First-principles data

DFT-PBE run on ordered In0.25Ga0.75Sb [R3m, #160] finished: formation energy = -0.13 eV/atom
DFT-PBE run on ordered Si0.3Ge0.7 [Cm, #8] finished: formation energy = 0.02 eV/atom
DFT (r2SCAN) run on NbRuRhCo [Pmmm] (remark: doubtful: it includes the strain energy of another functional's geometry) finished: formation energy = -0.23 eV/atom
SevenNet-0 (machine-learned potential) run on CsLuC2O6 [C2/c, #15] finished: formation energy = -2.22 eV/atom
DFT-PBEsol run on ZrGe3Si2N8 [Pm, #6] (remark: doubtful: it includes the strain energy of another functional's geometry) finished: formation energy = -0.63 eV/atom
LAK run on PbSi5Ge5C [Cm, #8] (remark: doubtful: it includes the strain energy of another functional's geometry) finished: formation energy = 0.21 eV/atom
SevenNet-0 (machine-learned potential) run on VSn3S7Te [R3m, #160] finished: formation energy = -0.46 eV/atom
PET-MAD-S 1.6 (machine-learned potential) run on NbRu2Ti [Fm-3m] finished: formation energy = -0.56 eV/atom
DFT-PBE run on LaLuAl2O6 [Imm2, #44] (remark: doubtful: it includes the strain energy of another functional's geometry) finished: formation energy = -3.26 eV/atom
DFT (LDA) run on cubic SrHfO3 finished: formation energy = -3.68 eV/atom; vs experimental value: SrHfO3 (Pnma): formation enthalpy -3.697 eV/atom (298 K, Kubaschewski's thermochemical tables)
DFT-PBEsol run on SnZnO2 [P3m1, #156] finished: formation energy = -1.17 eV/atom
PBE+U run on Mn2Tc2O7 [I4_1/amd, #141] finished: formation energy = -1.92 eV/atom
PET-OMAD-S+D3(BJ) (machine-learned potential) run on Mo2SSe2Te [Cm] finished: formation energy = -0.66 eV/atom
optB86b-vdW run on Sn2GeSi [P21/m] (remark: doubtful: it includes the strain energy of another functional's geometry) finished: formation energy = 0.08 eV/atom
DFT-PBE run on ordered W0.75Mo0.25Ge0.25Si1.75 [Imm2, #44] (remark: doubtful: it includes the strain energy of another functional's geometry) finished: formation energy = -0.30 eV/atom
DFT-PBEsol run on NaGaP2S7 [C2, #5] (remark: doubtful: it includes the strain energy of another functional's geometry) finished: formation energy = -0.47 eV/atom
MACE-MPA-0 (machine-learned potential) run on AgAuY2O4 [P-6m2] finished: formation energy = -2.38 eV/atom
DFT-PBEsol run on TiTaNb2Ni8 [R3m] finished: formation energy = -0.26 eV/atom
MACE-MPA-0 (machine-learned potential) run on ordered InP0.2As0.8 [I-4, #82] finished: formation energy = -0.25 eV/atom
PBE+D3(BJ) run on ZrSSe [P-3m1] finished: formation energy = -1.51 eV/atom
PET-OMat-S (machine-learned potential) run on PbSnSSe [Pmm2] finished: formation energy = -0.48 eV/atom
PW91 run on ordered In0.5Al1.5O3 [Cm, #8] (remark: doubtful: it includes the strain energy of another functional's geometry) finished: formation energy = -2.53 eV/atom
PBEsol+D3(BJ) run on ordered CdS0.5Se0.5 [P3m1, #156] finished: formation energy = -0.56 eV/atom
RPBE+D3 run on SnC2O6 [C222, #21] (remark: doubtful: it includes the strain energy of another functional's geometry) finished: formation energy = -0.73 eV/atom